Computed values

Calculations on tetragonal Cd$_2$Zr$_2$Zn (I4/mmm) with PET-MAD-S 1.6 (machine-learned potential) yield a bulk modulus B$_0$ of 84 GPa.
Calculations on NiSi2 (Fm-3m) (-2.25% biaxial strain in the (110) plane, other dimensions held) with PBEsol yield a lowest zone-center optical phonon frequency (negative if imaginary) of 329.0 1/cm, a dimensionless electron–phonon coupling λ$_{el}$-ph of 0.277 and an electronic mean free path at T = 300 K of 13.77 nm.
Calculations on tetragonal Cs$_2$POF$_5$ (I4mm) with PBEsol yield an average volume per atom of 19.3 Å3/atom.
Calculations on SrCaMgSe3 (C2/c) with r2SCAN yield an average distance from Ca to its 6 nearest neighbors of 2.973 Å and an average distance from Sr to its 6 nearest neighbors of 3.042 Å.
Calculations on orthorhombic WMoRuCu (Pmm2) with PBEsol yield a mass density of 13.22 g/cm^3, an average nearest-neighbour interatomic distance of 2.662 Å, a unit-cell edge length a of 2.736 Å, a b lattice parameter of 4.330 Å, a c-axis length of 4.714 Å and an average nearest-neighbor distance at the 12-coordinate Cu site of 2.695 Å.
Calculations on tetragonal Hf$_3$MoN$_4$ (I4/mmm) with HSE06 yield a theoretical band gap of 0.00 eV.
With r2SCAN, we obtain for CoAl (P6/mmm) an electronic density of states near the Fermi level (within about 0.2 eV) of 0.729 states/eV per atom, a spin polarization ratio near the Fermi energy of -48.97 % and a maximum site-projected spin moment of 1.442 Bohr magnetons.
Calculations on scheelite-type PbWO4 (I41/a) (started as C2/c) with PBEsol yield a structural energy difference relative to the I41/a form of 0.000 meV atom⁻¹.
With PBEsol, we obtain for orthorhombic Mo$_2$Al (Cmcm) a polycrystalline longitudinal sound velocity of 6.304 km s⁻¹, a transverse acoustic velocity v$_T$ in polycrystalline form of 3.147 km s⁻¹ and a Debye temperature (elastic) of 425.0 K.
In the lab, GaAl2N3 (alloy, P63mc) shows a band gap of 4.87 eV (film, optical transmittance and reflectance). With PBEsol+D3(BJ), we obtain for trigonal GaAl$_2$N$_3$ (P3m1) (+2% biaxial (0001) strain at constant perpendicular cell length) a theoretical minimum direct energy gap of 2.822 eV.
With r2SCAN, we obtain for orthorhombic MoPd$_2$ (Immm) an electronic density of states near the Fermi level (within about 0.2 eV) of 0.655 states/eV per atom and an average band velocity magnitude at E$_F$ of 4.759 10⁵ m/s.
With GAM, we obtain for rhombohedral Zn$_3$Cd (R$\bar{3}$m) (remark: doubtful: it relaxed to a cell whose proportions differ from the given one's by over 8%) an electronic density of states near the Fermi level (within about 0.2 eV) of 0.329 states/eV per atom and an average band velocity magnitude at E$_F$ of 12.01 10⁵ m/s.
With MS1, we obtain for rhombohedral Bi$_2$ScAlO$_6$ (R3) a heat of formation of -2.27 eV atom⁻¹.
In the lab, unstrained InSe (P-6m2) shows a highest zone-centre phonon of 226 cm⁻¹ (Raman scattering). With MACE-MPA-0+D3(BJ) (machine-learned potential), we obtain for ε-indium(II) selenide (under uniaxial strain of +1.5% in the [11$\bar{2}$0] direction) (remark: without LO-TO splitting) a highest phonon wavenumber at q = 0 (without LO–TO splitting) of 221 1/cm.
Measurements on VSe (P63/mmc) find a volume of 16.59 Å³/atom (diffraction). With MACE-MPA-0 (machine-learned potential), we obtain for hexagonal vanadium(II) selenide (P6$_3$/mmc) (remark: not the ground state) an average volume per atom of 17.9 Å3/atom.
With PBEsol, we obtain for tetragonal MgCdZn$_2$S$_4$ (I$\bar{4}$2m) a directionally averaged hole effective mass (harmonic mean) of 0.453 m_e, a G$_{Hill}$ of 24.24 GPa, a Young's modulus (Voigt–Reuss–Hill average) of 65.00 GPa, an elastic stiffness c11 of 85.14 GPa and an elastic stiffness c12 of 58.21 GPa.